| Crystal | Symmetry | Case | Theory | Theoretical band-gap energy [eV] | measured |
|---|---|---|---|---|---|
| ordered Hf$_{0.5}$Ti$_{0.5}$O$_{2}$(100) surface | #31 | 7.8 Å thick | HSEsol | 5.48 | Hf0.5Ti0.5O2 (orthorhombic, Pbcn): optical gap = 3.42 eV (film, as deposited, indirect allowed transition, XPS Hf:Ti 0.48:0.52, optical absorption) |
| Bi$_{2}$Se$_{3}$ (bismuth selenide) | #62 | (100) surface plane, 11.6 Å thick | hybrid DFT (HSE06) | 1.50 | bulk Bi2Se3 (trigonal layered, R-3m): band gap = 0.2 eV (optical measurement) |
| ZnCl2 | Pna21 | - | PBE0@PBE | 6.41 | - |
| MgCdZn$_{2}$S$_{4}$ (magnesium cadmium zinc sulfide) | #8 | (010) surface plane, 3.9 Å thick | DFT-PBEsol | 2.98 | - |